First-principles data

We ran PET-OMat-S (machine-learned potential) on trigonal SnGe4Si7 (P3m1) (remark: without LO-TO splitting) and found that its ω_max(Γ) is 468 cm⁻¹.

We ran vdW-DF3-opt1 on hexagonal Kr (P63/mmc) (remark: without LO-TO splitting) and found that its ω_max(Γ) is 59 cm⁻¹.

We ran r2SCAN on rhombohedral Li2MgHgF6 (R3) (remark: without LO-TO splitting) and found that its ω_max(Γ) is 449 cm⁻¹.

We ran r2SCAN on rhombohedral Cs2RbNi3H9 (R-3m) (remark: without LO-TO splitting) and found that its ω_max(Γ) is 1513 cm⁻¹.

When ZrSnPtS6 (P3m1) (+0.75% shear strain between [1-100] and [0001]) is calculated with HSE06+D3(BJ) (remark: without LO-TO splitting), the ω_max(Γ) is 384 cm⁻¹.

When Sc2Se3 (R-3m) is calculated with rev-vdW-DF2 (remark: without LO-TO splitting), the ω_max(Γ) is 288 cm⁻¹.

We ran PBEsol on tetragonal LiCa2NS (P4/mmm) (remark: without LO-TO splitting) and found that its ω_max(Γ) is 662 cm⁻¹.

We ran PET-OMAD-S (machine-learned potential) on SrCaLi2P2 (P-3m1) (remark: without LO-TO splitting) and found that its ω_max(Γ) is 435 cm⁻¹.

We ran PBEsol on C40 VSi2 (P6222) (remark: without LO-TO splitting) and found that its ω_max(Γ) is 427 cm⁻¹.

When TiPtS2Se2 (P-3m1) (at 1.5 GPa) is calculated with rVV10 (remark: without LO-TO splitting), the ω_max(Γ) is 325 cm⁻¹.

We ran PBEsol on tetragonal GdIr2Ga2 (I4/mmm) (+2% axial strain in the [001] direction) (remark: without LO-TO splitting) and found that its ω_max(Γ) is 260 cm⁻¹.

When cubic Ca3MgN (Pm-3m) is calculated with SOGGA (remark: without LO-TO splitting), the ω_max(Γ) is 261 cm⁻¹.

We ran PBEsol on triclinic GaPOS3 (P1) (+1.2% axial strain in the [001] direction) (remark: without LO-TO splitting) and found that its ω_max(Γ) is 950 cm⁻¹.

We ran SevenNet-0 (machine-learned potential) on PtAg2In (I-4m2) (remark: doubtful: it relaxed to a cell whose proportions differ from the given one's by over 8%; without LO-TO splitting) and found that its ω_max(Γ) is 153 cm⁻¹.

When orthorhombic LaTaO4 (+3% (100) biaxial strain) is calculated with HSE06 (remark: without LO-TO splitting), the ω_max(Γ) is 834 cm⁻¹. In the lab, unstrained LaTaO4 (P21/c) shows a highest zone-centre phonon of 832 cm⁻¹ (polycrystal, 97.5% dense, infrared reflectivity fit).

We ran PBEsol on orthorhombic NbTa2Ge2Si4 (C222) (remark: without LO-TO splitting) and found that its ω_max(Γ) is 400 cm⁻¹.

When orthorhombic RhAl3 (Cmcm) is calculated with HSE06 (remark: without LO-TO splitting), the ω_max(Γ) is 400 cm⁻¹.

When monoclinic Ag2SiSe3 (P21/c) (-3.6% axial strain in the [010] direction) is calculated with r2SCAN (remark: without LO-TO splitting), the ω_max(Γ) is 464 cm⁻¹.

When monoclinic VPt2Se4Te2 (C2/m) is calculated with rVV10 (remark: without LO-TO splitting), the ω_max(Γ) is 224 cm⁻¹.

We ran r2SCAN on Be5Sc (P6/mmm) (remark: without LO-TO splitting) and found that its ω_max(Γ) is 704 cm⁻¹.

When rhombohedral InGa3N4 (R3m) is calculated with PBEsol (remark: without LO-TO splitting), the ω_max(Γ) is 710 cm⁻¹.

We ran PBEsol on tetragonal AgHfPd (P4/nmm) (remark: without LO-TO splitting) and found that its ω_max(Γ) is 170 cm⁻¹.

We ran MACE-MPA-0 (machine-learned potential) on cubic RhCu (Pm-3m) (remark: without LO-TO splitting) and found that its ω_max(Γ) is 212 cm⁻¹.

We ran MACE-MPA-0 (machine-learned potential) on CdZn3O4 (P-4m2) (+1% uniaxial strain along [001], other dimensions held) (remark: without LO-TO splitting) and found that its ω_max(Γ) is 505 cm⁻¹.

We ran vdW-DF on Li2HgSe (Fm-3m) (remark: without LO-TO splitting) and found that its ω_max(Γ) is 280 cm⁻¹.

When triclinic ZnTlAlSe3Te (P1) (-1% (001) biaxial strain) is calculated with HSE06 (remark: without LO-TO splitting), the ω_max(Γ) is 358 cm⁻¹.

We ran PBEsol on tetragonal Ti2CuSn (P4/mmm) (remark: without LO-TO splitting) and found that its ω_max(Γ) is 305 cm⁻¹.

When FeSi-type RuSi (P213) (-2% biaxial strain in the (111) plane) is calculated with r2SCAN (remark: without LO-TO splitting), the ω_max(Γ) is 469 cm⁻¹.

We ran r2SCAN on orthorhombic TaPd2 (Immm) (remark: without LO-TO splitting) and found that its ω_max(Γ) is 206 cm⁻¹.

When cubic Hg3Te2Cl2 (I213) is calculated with r2SCAN (remark: without LO-TO splitting), the ω_max(Γ) is 184 cm⁻¹.

We ran PBEsol on tetragonal MgLaRu2Ge2 (P4mm) (remark: without LO-TO splitting) and found that its ω_max(Γ) is 275 cm⁻¹.

We ran PBEsol on orthorhombic La4Pt2Zn3Ag3 (Fmm2) (remark: without LO-TO splitting) and found that its ω_max(Γ) is 194 cm⁻¹.